We ran r2SCAN+rVV10 on RbTaV2O8 in P2/c and found that its bulk modulus B is 86 GPa.
When SrCaYBiO6 in P-1 is calculated with r2SCAN, the bulk modulus B is 132 GPa.
We ran r2SCAN on Cu17Te3S10 in C2 and found that its bulk modulus B is 78 GPa.
We ran r2SCAN+U on NiTi3O8 in Cmmm and found that its bulk modulus B is 234 GPa.
We ran r2SCAN on Mg2ReN3 in C2/m and found that its bulk modulus B is 201 GPa.
We ran r2SCAN on VWNiPt3 in Pmm2 and found that its bulk modulus B is 264 GPa.
When Sc5Hf3 in P-6m2 is calculated with PBEsol, the bulk modulus B is 78 GPa.
When Na2SbAsO6 in Imma is calculated with r2SCAN, the bulk modulus B is 143 GPa.
When Ca3Cd2O5 in Immm is calculated with r2SCAN+rVV10, the bulk modulus B is 132 GPa.
As measured, Al2O3 (phase not stated) has a bulk modulus of 252 GPa (300 K). We ran PBEsol on bixbyite Al2O3 in Ia-3 and found that its bulk modulus B is 222 GPa.
When Rh5In3 in Cmmm is calculated with r2SCAN, the bulk modulus B is 186 GPa.
When Sn2OF2 in C2/m is calculated with r2SCAN+rVV10, the bulk modulus B is 26 GPa.
We ran r2SCAN+U on Gd7Cu16AuO32 in P1 and found that its bulk modulus B is 161 GPa.
When Hg2CdS3 in Cmc21 is calculated with r2SCAN+rVV10, the bulk modulus B is 62 GPa.
We ran r2SCAN on LaNb3O6 in P-62m and found that its bulk modulus B is 165 GPa.
When CdAl3SnAs5 in P1 is calculated with r2SCAN+rVV10, the bulk modulus B is 69 GPa.
When Fe3Pd in P4/nmm is calculated with r2SCAN, the bulk modulus B is 173 GPa.
When Ni5ZnTe2 in I4/mmm is calculated with r2SCAN, the bulk modulus B is 30 GPa.
We ran r2SCAN on SrLaSc3RuSn2 in P4mm and found that its bulk modulus B is 60 GPa.
We ran r2SCAN on Ba3Y2O6 in I4/mmm and found that its bulk modulus B is 91 GPa.
When CsZr14S12 in Cmmm is calculated with r2SCAN, the bulk modulus B is 76 GPa.
Experiment gives MgF2 (rutile, P42/mnm) a bulk modulus of 101.5 GPa (single crystal, 293 K, adiabatic, Hill average from single-crystal constants, ultrasonic pulse). When MgF2 in I41/amd is calculated with PBEsol, the bulk modulus B is 75 GPa.
In experiments on HgO (Pnma), the bulk modulus is 44 GPa (powder, high-pressure X-ray diffraction). We ran r2SCAN+rVV10 on montroydite (HgO) and found that its bulk modulus B is 52 GPa.
When RaHfN2 in R-3m is calculated with r2SCAN+rVV10, the bulk modulus B is 151 GPa.